Calculated properties

compound  space group  case  method  remark  result  experimental value
HfMgSe4Zn  C2/m, no. 12  -  GGA-PBE  -  directional harmonic mean hole mass ⟨1/m_h*⟩⁻¹ 0.367 mₑ  -
ordered Hf0.5Zr0.5O2  Pmmn, no. 59  -  DFT-LDA  doubtful: it includes the strain energy of another functional's geometry  enthalpy of formation -3.83 eV per atom  -
AgH4O4Sb  P2/m, no. 10  -  SevenNet-l3i5+D3(BJ) (machine-learned potential)  -  enthalpy of formation -0.82 eV per atom  -
C2Mo3N4Zr3  P-3m1, no. 164  -  GGA-PBEsol  -  average DOS within approximately ±0.4 eV of the Fermi level 0.485 states/eV per atom; G_H 100.0 GPa; Young's modulus E in the Hill approximation 267.5 GPa; C11 416.0 GPa; C12 158.1 GPa; C13 188.3 GPa  -
Co2FeNi  C2/m, no. 12  uniaxially strained by -1.5% along [010]  EAM (force field)  -  average volume per atom 11.1 A^3/atom  -
ordered ReS0.5Se1.5  P3m1, no. 156  -  GGA-PBE  -  average DOS within approximately ±0.2 eV of the Fermi level 0.710 states/eV per atom  -
Bi2Pt3Se2  I213, no. 199  under uniaxial strain of +2% in the [110] direction, other dimensions fixed  SevenNet-0 (machine-learned potential)  -  strain energy -1.407 meV atom⁻¹; tension-positive uniaxial stress 1.217 GPa  -
CoAg  Pm-3m  -  GGA-PBE  -  average DOS within approximately ±0.2 eV of the Fermi level 1.285 states/eV per atom; average v_F 2.981 10⁵ m/s; spin polarisation of the electronic states near the Fermi level -74.46 %; maximum local spin moment 1.745 μ_B; relative total energy (Cmmm phase taken as zero) 66.61 meV atom⁻¹  -
AgPb2Sn2  Ccc2, no. 37  -  GGA-PBEsol  -  average volume per atom 26.6 A^3/atom  -
zirconium disulfide  -  2D sheet  PBE0@PBE  -  calculated smallest direct gap 3.522 eV  -
ordered CsSn2Cl2.5Br2.5  Cm, no. 8  -  GGA-PBE  -  cell parameter a 12.07 Å; b-axis lattice constant 15.78 Å; unit-cell parameter c 8.514 Å; theoretical density 3.804 g/cm^3; mean nearest-neighbor separation 2.830 Å; angle β between the conventional lattice vectors a and c 134.8 °  -
K6MnO4  P63mc, no. 186  -  PET-OMat-S (machine-learned potential)  -  bulk elastic modulus 30 GPa  -
As2Mg4Te  P4/mmm, no. 123  -  MACE-MPA-0 (machine-learned potential)  -  G_H 18.86 GPa; Young's modulus E in the Hill approximation 49.79 GPa; C11 86.00 GPa; C12 22.45 GPa; C13 22.59 GPa; C33 109.7 GPa  -
PbS3Sn  R3m, no. 160  -  rev-vdW-DF2  -  average volume per atom 24.5 A^3/atom  -
Rb2ScAgBr6  Fm-3m  -  GGA-PBE  -  directional harmonic mean hole mass ⟨1/m_h*⟩⁻¹ 0.691 mₑ  -
rhombohedral potassium niobate  -  -  BLYP  doubtful: it includes the strain energy of another functional's geometry  relative total energy (P4mm phase taken as zero) -2.38 meV atom⁻¹  -
ordered Sn0.5Si0.5C  P3m1, no. 156  uniaxially strained by -3% along [1-100]  GGA-PBEsol  -  average volume per atom 12.8 A^3/atom  -
ordered PbSe0.5Te0.5  R-3m, no. 166  -  RPBE  -  average volume per atom 33.9 A^3/atom  -
Ge5Si  Imm2, no. 44  -0.75% biaxial strain parallel to (001)  GFN1-xTB (tight binding)  -  average volume per atom 23.8 A^3/atom  -
CSi7  P-4m2, no. 115  -  GGA-PBE  -  average volume per atom 17.6 A^3/atom  -
magnesium telluride  Fm-3m, no. 225  +1.5% biaxial strain parallel to (001)  PET-OMAD-S+D3(BJ) (machine-learned potential)  -  average volume per atom 25.1 A^3/atom  unstrained MgTe (P63mc): volume = 33.00 Å³/atom (diffraction)
HfN5Nb2Ta2  R-3m, no. 166  -  PET-OMat-S (machine-learned potential)  -  G_H 70.28 GPa; Young's modulus E in the Hill approximation 194.7 GPa; C11 384.4 GPa; C12 210.7 GPa; C13 262.4 GPa; C33 304.6 GPa  -
HfZrTiO6  P3m1  -  SevenNet-0 (machine-learned potential)  -  enthalpy of formation -3.22 eV per atom  -
CrGeTe3  -  2D sheet, strained +3.2% along both in-plane axes  GGA-PBEsol  -  electron affinity 4.69 eV  -